According to PBEsol, Hf$_6$Nb$_2$MoIn$_3$ [Cmmm] has a formation energy of -0.19 eV per atom.
According to HSE06, TiSiO4 [Pnc2] (remark: without LO-TO splitting) has a highest zone-center phonon of 887 cm⁻¹.
According to PET-MAD-S 1.6 (machine-learned potential), FrRbTiCl$_6$ [F$\bar{4}$3m] has a formation energy of -2.16 eV per atom.
According to PET-OMat-S (machine-learned potential), CuAgCdGeS3Se [P1] has a bulk modulus of 58 GPa.
At the LDA level, YPtPdIn [F$\bar{4}$3m] shows a density of states within about 0.2 eV of the Fermi level of 0.461 states/eV per atom and a mean Fermi velocity of 7.059 10⁵ m/s.
According to r2SCAN, PtCu [P4/nmm] has a phonon-limited resistivity at 300 K of 5.4 μΩ cm.
At the HSE12 level, post-perovskite magnesium metagermanate [Cmcm] (-0.5% biaxial strain parallel to (100)) shows a computed smallest direct gap of 5.372 eV. In experiments on unstrained MgGeO3 (Pbca), the optical gap is 5.68 eV (polycrystal, 295 K, diffuse reflectance).
At the rev-vdW-DF2 level, ScRhCuAu [Pmmm] (in the ScRhPtAu lattice) shows a computed band gap of 0.00 eV.
According to HSE06, ordered Sn$_{0.25}$Ge$_{0.125}$Si$_{0.625}$ [Cmm2] has a computed smallest direct gap of 0.742 eV.
According to r2SCAN, magnesium aluminum oxide spinel (uniaxially strained by +2.4% along [111], zero transverse strain) has a mean distance to the nearest neighbour of 1.932 Å, a shortest distance from Al to its first shell of neighbours of 1.921 Å and a longest distance from Al to its first shell of neighbours of 1.937 Å.
At the HSEsol+SOC level, NbSn2 [I4/mcm] shows a computed band gap of 0.00 eV. In experiments on NbSn2 (Fddd), the band gap is 0 eV (a metal, no gap).
According to HISS+SOC, IrSnTe [P2$_1$/c] (-1.5% biaxial strain parallel to (001)) has a computed smallest direct gap of 1.157 eV, an energy relative to the unstrained cell of 9.408 meV/atom and a mean in-plane stress, positive in tension of -4.665 GPa.